{"formula": "Rb2Si2Se5", "sg": "C2/c, no. 15", "case": "biaxially strained by -3.6% in the (001) plane", "xc": "r²SCAN", "first-shell Si bond distance (max.) [Å]": 2.320, "(001) out-of-plane strain [%]": 2.446}
{"formula": "ScHf2Fe9", "sg": "R-3m, no. 166", "xc": "r²SCAN", "mean density of states in a window of roughly ±0.4 eV centred on E_F [states/eV per atom]": 0.552, "spin polarization around the Fermi energy [%]": -7.57, "largest single-site spin moment (m_max) [Bohr magnetons]": 2.473}
{"formula": "Zr7W6O30", "sg": "P3", "case": "on the lattice of Ti7W6O30", "xc": "r2SCAN+rVV10", "mean density of states in a window of roughly ±0.4 eV centred on E_F [states/eV per atom]": 0.247}
{"formula": "BaGa2GeO6", "sg": "R-3", "case": "R-3 order with 67% unlike pairs", "xc": "MACE-MPA-0 (machine-learned potential)", "V/N [Å3/atom]": 14.5}
{"formula": "Sc2Pt2Ge3", "sg": "Cmcm, no. 63", "xc": "HSE", "calculated VBM–CBM gap [eV]": 0.00}
{"formula": "Hf3TiFe4", "sg": "P4/mmm, no. 123", "xc": "SevenNet-l3i5 (machine-learned potential)", "bulk modulus B [GPa]": 184}
{"formula": "ZrSnSe2Te2", "sg": "P-3m1, no. 164", "xc": "HSE06+D3(BJ)", "calculated VBM–CBM gap [eV]": 0.00}
{"formula": "Sr3Zn4Si2", "sg": "C2/m", "case": "at 6 GPa", "xc": "PET-OMat-S (machine-learned potential)", "V/N [Å3/atom]": 21.8}
{"formula": "NbS2", "sg": "P63/mmc, no. 194", "case": "initial symmetry P63/mmc", "xc": "LDA", "enthalpy of formation [eV/atom]": -1.20, "measured": "NbS2 (phase not stated): formation enthalpy -356 kJ/mol (298.15 K)"}
{"formula": "cubic KTaO3", "case": "biaxially strained by +1% in the (110) plane", "xc": "MACE-MPA-0 (machine-learned potential)", "strain energy per atom [meV per atom]": 2.817, "mean in-plane stress (negative in compression) [GPa]": 3.398}
{"formula": "Fr2PdF6", "sg": "Fm-3m", "xc": "MN12-SX", "E_onset (α = 10 μm⁻¹) [eV]": 6.986, "reflectance (589 nm) [%]": 4.661, "index of refraction n for 589 nm light": 1.551, "extinction coefficient k at 589 nm": 0.000, "index of refraction n for 193 nm light": 1.849, "extinction coefficient k at 193 nm": 0.000}
{"formula": "KYIn2Cl6", "sg": "R3, no. 146", "case": "R3 ordering, 70% unlike pairs", "xc": "r²SCAN", "ρ_calc [g/cm³]": 2.952, "mean distance to the closest neighbouring atom [Å]": 2.780, "unit-cell edge length a [Å]": 7.873, "lattice parameter c [Å]": 35.86}
{"formula": "Pd7Ag4", "sg": "C2/m, no. 12", "xc": "r²SCAN", "mean Pd-site bond distance (CN = 12) [Å]": 2.804}
{"formula": "BaLaTi2N5", "sg": "P4/mmm", "case": "+1.5% uniaxial strain along [001]", "xc": "LDA", "mean density of states in a window of roughly ±0.2 eV centred on E_F [states/eV per atom]": 0.605}
{"formula": "Na2AlH5", "sg": "P4/mmm, no. 123", "xc": "r²SCAN", "m_h* (harmonic average over directions) [m0]": 0.947}
{"formula": "Li2Ta2Se3S", "sg": "P3m1", "xc": "GGA-PBEsol", "calculated smallest direct gap [eV]": 1.310}
{"formula": "WCu12", "sg": "Im-3, no. 204", "xc": "r²SCAN", "mean density of states in a window of roughly ±0.4 eV centred on E_F [states/eV per atom]": 0.509}
{"formula": "AgNCO", "sg": "Cmcm, no. 63", "xc": "evGW0@r2SCAN", "calculated VBM–CBM gap [eV]": 3.86, "measured": "optical gap 4.0 eV (optical)"}
{"formula": "Ca2MgGeN", "sg": "P4/mmm, no. 123", "xc": "HSE", "enthalpy of formation [eV/atom]": -0.65}
{"formula": "MoO2", "sg": "Pa-3", "xc": "HSEsol", "magnetization M [μ_B/atom]": 0.67}
{"formula": "NbRuCoTi", "sg": "F-43m", "xc": "WC", "remark": "not the ground state", "mean density of states in a window of roughly ±0.2 eV centred on E_F [states/eV per atom]": 0.722, "avg. Fermi velocity v_F [10⁵ m/s]": 3.205, "spin polarization around the Fermi energy [%]": 27.99, "largest single-site spin moment (m_max) [Bohr magnetons]": 1.215}
{"formula": "ZrNi8", "sg": "I4/mmm, no. 139", "xc": "GGA-PBEsol", "magnetization M [μ_B/atom]": 0.19}
{"formula": "InAg6Al", "sg": "P4/mmm, no. 123", "xc": "GGA-PBEsol", "ρ_calc [g/cm³]": 9.640, "mean distance to the closest neighbouring atom [Å]": 2.816, "unit-cell edge length a [Å]": 5.967, "lattice parameter c [Å]": 3.817, "mean In-site bond distance (CN = 12) [Å]": 2.931}
{"formula": "BaCa2Ag3O6", "sg": "C2/m, no. 12", "xc": "r²SCAN", "mean Ca-site bond distance (CN = 8) [Å]": 2.636}
{"formula": "ScBi3Al2O9", "sg": "C2/m, no. 12", "xc": "GGA-PBEsol", "ρ_calc [g/cm³]": 8.296, "mean distance to the closest neighbouring atom [Å]": 2.004, "unit-cell edge length a [Å]": 16.23, "b-axis lattice constant [Å]": 5.423, "lattice parameter c [Å]": 3.957, "conventional unit cell angle β [°]": 90.41}
{"formula": "K2TeCl4Br2", "sg": "I4/mmm", "xc": "PET-MAD-S 1.6 (machine-learned potential)", "V/N [Å3/atom]": 30.9}
{"formula": "Ti5WZn2", "sg": "I4/mmm, no. 139", "xc": "PET-OMAD-S (machine-learned potential)", "V/N [Å3/atom]": 15.5}
{"formula": "C50H56F4N4S2", "sg": "P-1, no. 2", "xc": "HSE06+D3(BJ)", "remark": "doubtful: it includes the strain energy of another functional's geometry", "enthalpy of formation [eV/atom]": -0.12}
{"formula": "CH4N2S", "sg": "P21212, no. 18", "xc": "r2SCAN+D3(BJ)", "remark": "doubtful", "m_h* (harmonic average over directions) [m0]": 1.770}
{"formula": "W2VSe4Te2", "sg": "P3m1, no. 156", "xc": "rVV10", "V/N [Å3/atom]": 23.4}
{"formula": "ZrTiPd2", "sg": "P4/mmm, no. 123", "case": "biaxially strained by -0.5% in the (001) plane", "xc": "HSE03", "calculated VBM–CBM gap [eV]": 0.00}
{"formula": "C20H16Br4FeS8Se8", "sg": "P-1, no. 2", "case": "uniaxially strained by +0.5% along [010]", "xc": "HSE06+D3(BJ)", "magnetization M [μ_B/atom]": 0.09}